According to r2SCAN meta-GGA, Ti2Nb3O7(PO4)3 in P2/c, monoclinic has a compression modulus of 105 GPa.
According to r2SCAN meta-GGA, V6Ni20ZnGa in P21/m has a volume per atom of 11.0 A^3/atom.
At the the RPA on formation and cohesion (on r2SCAN's orbitals) level, ZrMo2 Laves phase (remark: from hcp Zr) shows a formation energy in the random phase approximation of -0.13 eV per atom. Experimentally, it has a formation enthalpy of -17.4 kJ/mol (powder, high-temperature direct synthesis calorimetry).
At the HSE06 hybrid DFT level, Rb3BAs2 in C2/c, monoclinic shows a calculated Eg (direct) of 1.90 eV.
According to r2SCAN+rVV10, KLi9Ba17Sc9Si18 in Pmm2, orthorhombic has an enthalpy of formation of -0.52 eV per atom.
At the r2SCAN meta-GGA level, Ir10Au16Be14Zn4Al in I4/m, tetragonal shows a compression modulus of 175 GPa.
At the evGW0 level, BaSrTeSe in R3m, rhombohedral shows a calculated VBM–CBM gap of 3.27 eV.
At the r2SCAN meta-GGA level, Co2NiBe3 in P-3m1, trigonal (remark: the magnetic order is undecided) shows a magnetic moment of 0.00 μB per atom.
According to DFT (PBEsol), La2AcS4 in Cmcm, orthorhombic has a magnetic moment of 0.00 μB per atom.
According to HSE06 hybrid DFT, Bi13O20 in P23, cubic has a calculated Eg (direct) of 1.81 eV, a volumetric mass density of 9.10 g/cm3 and a decomposition energy ΔEd (compound minus competing phases) of 33 meV per atom.
At the r2SCAN+rVV10 level, Li11Ga4C24 in P-3m1 shows a volume per atom of 10.4 A^3/atom.
At the r2SCAN meta-GGA level, Be7Al2C2N4 (10-11) in R-3c, rhombohedral (remark: may be polar) shows a γ_surf of 2.27 J/m2.
According to r2SCAN+rVV10, the (0001) surface of TlYSe2 in R-3m has an E_vac − E_VBM (semilocal DFT) of 3.71 eV and an electron affinity (semilocal DFT) of 2.41 eV.
According to HSE06 hybrid DFT, LiMnPd14S16 in Cm, monoclinic has a calculated VBM–CBM gap of 0.19 eV.
At the r2SCAN+rVV10 level, FrAt in Pm-3m shows a compression modulus of 13 GPa.
At the r2SCAN meta-GGA level, NaCu15Zn8Sn8S32 in P-4 (temperature: 300) shows a max. principal κL (300 K, BTE, r2SCAN) of 5.98 W m-1 K-1, an isotropic average of the lattice thermal conductivity tensor at 300 K without isotopic disorder (phonon Boltzmann equation, r2SCAN meta-GGA) of 5.92 W m-1 K-1, a relative weight of four-phonon processes in the scattering of heat-conducting phonons at 300 K (r2SCAN Boltzmann transport) of 15.9 %, a phonon MFP at 50% of cumulative κL at 300 K from the Boltzmann transport equation with r2SCAN of 183.6 nm, a phononic thermal conductivity κph parallel to the crystallographic a axis at 300 K from the BTE at the r2SCAN level of 5.98 W m-1 K-1 and a lattice contribution to the thermal conductivity along b at 300 K (Boltzmann transport, r2SCAN meta-GGA) of 5.98 W m-1 K-1.
According to r2SCAN meta-GGA, KTiW3Si8N16 in Amm2 has an enthalpy of formation of -1.16 eV per atom.
At the r2SCAN meta-GGA level, Ag23SnTcSb7O32 in C2, monoclinic shows an enthalpy of formation of -0.79 eV per atom.
According to r2SCAN+D4, B2TeO6 (0 0 1) in P-1, triclinic has a γ_surf of 0.15 J/m2.
At the r2SCAN meta-GGA level, Ta16CuGe4C8Se8 in R3m shows a volume per atom of 16.0 A^3/atom.
At the r2SCAN+rVV10 level, Ba6PtBi2 (0 3 1) in Immm, orthorhombic shows a γ_surf of 0.45 J/m2.
According to DFT (PBEsol), SrTa4C4 (1 3 0) in I4/m, tetragonal has a γ_surf of 2.28 J/m2.
At the r2SCAN meta-GGA level, CoRu7 in P-6m2 shows an enthalpy of formation of 0.08 eV per atom.
At the G0W0 from r2SCAN level, B4 MgS shows a calculated lowest direct energy gap at the G0W0 level including spin–orbit interaction of 5.56 eV and a calculated difference between the direct and fundamental band gaps (G0W0+SOC) of 0.00 eV.
At the r2SCAN+rVV10 level, LaInSeS2 in Pnma, orthorhombic shows a compression modulus of 64 GPa.
At the r2SCANh level, Zn16Sn16O47S in P1 shows a bandgap calculated with spin–orbit coupling (SOC) of 2.41 eV, a volumetric mass density of 6.85 g/cm3 and a decomposition energy ΔEd (compound minus competing phases) of 61 meV per atom.
At the r2SCAN+rVV10 level, Li2GeSe3 in Cmc21 shows a minimum energy separation to the next conduction band for states near the CBM of 0.20 eV, a smallest principal value of the conduction-band effective mass tensor of 0.58 mₑ, an electron effective mass in the heaviest direction of 0.90 mₑ, an abs(Ec↑ − Ec↓) of 0.00 eV, a CB to CB+1 separation ΔE at the CBM k-point of 0.42 eV and a minimum energy spacing between the highest and second-highest valence bands near the band edge of 0.15 eV.
According to r2SCAN+rVV10, Sr8Sb5Br (1 0 0) in I-4, tetragonal has a γ_surf of 0.80 J/m2.
According to r2SCAN+rVV10, Cu(N2)(AsF6) in P21/c, monoclinic has a magnetic moment of 0.00 μB per atom.
At the r2SCAN meta-GGA level, KBaMnUO6 in P4/nmm shows a compression modulus of 110 GPa.
At the r2SCAN meta-GGA level, Co4Ga in P-1, triclinic (remark: the magnetic order is undecided) shows a maximum local magnetic moment of 1.83 μB, a magnetisation μ0M of 1.38 T and a magnitude of the spin polarisation P at the Fermi energy of 57 %.
At the r2SCAN meta-GGA level, Zr3Sn2C2 in R-3m, rhombohedral shows a volume per atom of 17.7 A^3/atom.